Calculated properties

Formula & Space group & Case & Method & Remark & Result & lab value \\
\hline
SnMoTe4 & - & sheet & PBE & doubtful & electron work function 4.42 eV & - \\
W4S3Se5 & P3m1, No. 156 & under biaxial strain of +2% in the (0001) plane, other dimensions fixed & revTPSS & - & effective mass of electrons 0.41 m_e & - \\
PtRu2CoSi4 & Pm & - & LDA & - & atomic volume 13.0 Å^3/atom & - \\
GaAl2SbAs2 & P3m1 & - & PET-OMAD-S (machine-learned potential) & - & bulk modulus K 59 GPa & - \\
CuAu2TeS3I & Cm, No. 8 & - & WC & - & effective mass of electrons 0.55 m_e & - \\
platinum dioxide (PtO2) & - & sheet, +1.6% in-plane biaxial strain & MACE-MPA-0+D3(BJ) (machine-learned potential) & - & total energy per atom referenced to zero strain 7.561 meV per atom; avg. in-plane σ2D (tension > 0) 2.502 N/m & - \\
BiSBr & - & sheet & PET-OMat-S (machine-learned potential) & without LO-TO splitting & highest optical phonon frequency at Γ 239 cm^-1 & - \\
HgCuAs & P4/nmm, No. 129 & pressure: 6 GPa & vdW-DF-C09 & - & atomic volume 16.9 Å^3/atom & - \\
Cd3SeTe2 & Imm2, No. 44 & ε_biax = +2.25% in the (001) plane & PBE & - & atomic volume 34.7 Å^3/atom & - \\
yttrium phosphate (YPO4) & I41/amd, No. 141 & at the lattice parameters of YAsO4 & PBE & without LO-TO splitting & highest optical phonon frequency at Γ 934 cm^-1 & unstrained YPO4 (I41/amd): highest zone-centre phonon = 1056 cm⁻¹ (295 K, micro-Raman) \\
Pt2GeSi & P21, No. 4 & - & MACE-MPA-0 (machine-learned potential) & doubtful & bulk modulus K 158 GPa & - \\
MnFePt & Fmm2, No. 42 & uniaxial [001] strain of -1.5% & PBE & doubtful: the cell may not be fully relaxed & average lateral strain 0.475 % & - \\